r2SCAN predicts that CaCl2 (Fm-3m, No. 225) has a computed E_gap of 5.36 eV. Measurements on CaCl2 (Pnnm) find a band gap of 10.5 eV (single crystal, XPS and quantum yield). HSE06@PBE predicts that the (100) surface of HfO2 (Pca21, No. 29) (10.5 Å film) has a computed E_gap of 5.92 eV. In experiments on bulk HfO2 (P21/c), the band gap is 5.9 eV. r2SCAN predicts that a two-dimensional crystal of BN (P-6m2, No. 187) (3 layers) has a computed E_gap of 5.00 eV. In the lab, BN (P-6m2) shows an optical gap of 6.1 eV (film, 1 layer, 10 K, deep-UV reflectance and photoluminescence). LDA predicts that the (010) surface of MnP-type PdGe (Pnma) (5.3 Å film) has a computed E_gap of 0.00 eV. HSE06 gives the (11-20) surface of ordered InAs0.4Sb0.6 (R3m, No. 160) (4.5 Å film) a computed E_gap of 1.83 eV. Experiment gives bulk InAs0.4Sb0.6 (alloy, F-43m) an optical gap of 0.1 eV (298 K, approximate composition of gap minimum; may be raised by Moss-Burstein shift, optical absorption). PBEsol+D3 gives the (001) surface of CdO5Se2 (C2/c, No. 15) (7.8 Å film) a computed E_gap of 3.00 eV. PBE gives the (11-20) surface of BeGePAs (R3m) (9.5 Å film) (remark: doubtful: the gap is so narrow that the bands may be crossed or inverted) a computed E_gap of 0.10 eV. HSE06@PBE predicts that Mg2GeSiN4 (Pc) has a computed E_gap of 4.85 eV. PBE predicts that the (11-20) surface of ordered Sn0.25Ge0.75 (P3m1, No. 156) (8.4 Å film, hydrogen-capped) has a computed E_gap of 1.01 eV. PBE+SOC gives Ag2Mg (Immm, No. 71) a computed E_gap of 0.00 eV. HSE06@PBE predicts that the (001) surface of Ruddlesden-Popper Ba2PbO4 (I4/mmm) (6.6 Å film) (remark: doubtful: the step to a band edge, which was taken from another method's bands, may not hold here) has a computed E_gap of 2.64 eV. Experiment gives bulk Ba2PbO4 (tetragonal, I4/mmm) a band gap of 1.7 eV (powder). HSE06 predicts that a sheet of Zr2S2TeSe has a computed E_gap of 0.53 eV. HSE06@PBE gives InAlN2 (P3m1) a computed E_gap of 1.92 eV. When Al0.5In0.5N (alloy, wurtzite, P63mc) is measured, the optical gap is 2.56 eV (film, sputtered on sapphire, degenerate n-type 10^20-10^21 cm-3, Burstein-Moss shifted). r2SCAN+D3(BJ) gives NaTiWO4 (P3m1) a computed E_gap of 0.00 eV. revPBE predicts that ordered Al0.75In0.25 (Pm-3m, No. 221) has a computed E_gap of 0.00 eV. LDA predicts that the (100) surface of MnTa (Cmmm, No. 65) (11.1 Å film) has a computed E_gap of 0.00 eV. optB88-vdW gives a two-dimensional crystal of ordered W0.5Mo0.5Se2 (Pmma, No. 51) (4 layers) a computed E_gap of 0.94 eV. Experiment gives W0.5Mo0.5Se2 (monolayer, P63/mmc) an optical gap of 1.63 eV (monolayer, 12 K, photoluminescence). HSE06 predicts that a (110) film of AlSb (about 8 Å thick) has a computed E_gap of 0.00 eV. LDA (VWN) gives FeRu (Pm-3m, No. 221) a computed E_gap of 0.00 eV. HSE06 gives the (001) surface of ordered Sn0.5Ge0.5O2 (P-421m, No. 113) (6.1 Å film) a computed E_gap of 3.02 eV. GW (G0W0@PBE) gives AlGa3Te2SeS (P3m1) a computed E_gap of 1.11 eV. LDA predicts that RbGaSeTe (Fmmm) has a computed E_gap of 1.03 eV. HSE06 gives the (11-20) surface of Cd3S2Se (P3m1, No. 156) (4.3 Å film) a computed E_gap of 2.98 eV. SCAN predicts that the (0001) surface of Te (P3121) (8.0 Å film) has a computed E_gap of 0.00 eV. As measured, bulk Te (P3121) has a band gap of 0.33 eV (0 K). HSE06 gives a two-dimensional crystal of ordered CrSiTe0.5S2.5 (remark: not the ground state) a computed E_gap of 1.78 eV. HSE06 predicts that PbSn4Te5 (I4/mmm) has a computed E_gap of 0.41 eV. GLLB-SC gives orthorhombic GeMgN2 (Pna21, No. 33) a computed E_gap of 4.44 eV. In experiments on GeMgN2 (Pna21), the band gap is 4.28 eV (film, optical transmittance). PBEsol gives the (010) surface of γ-O7Si2Y2 (10.8 Å film) a computed E_gap of 4.19 eV. LDA gives the (001) surface of fcc Cu (10.9 Å film) a computed E_gap of 0.00 eV. As measured, bulk Cu (Fm-3m) has a band gap of 0 eV (a metal, no gap). PBEsol predicts that the (001) surface of RhSi (P21/c, No. 14) (10.2 Å film) has a computed E_gap of 0.00 eV. r2SCAN0 predicts that NaAgGeS3 (P21) has a computed E_gap of 3.58 eV. HSE06@PBE gives CaCdMg3O5 (Imm2, No. 44) a computed E_gap of 3.89 eV.